Computed values

iseite (Mn₂Mo₃O₈) by vdW-DF3-opt2 => spin magnetic moment of Mn 3.85 μ_B, spin magnetic moment of Mo 0.01 μ_B [lab value: ordered moment 4.2 μB (for Mn, with the two Mn sites' moments constrained to be equal, at 2 K, by neutron diffraction, on a powder)]
Sr₂Co₂O₅ in Ima2, #46 by HSEsol => formation energy -2.12 eV atom⁻¹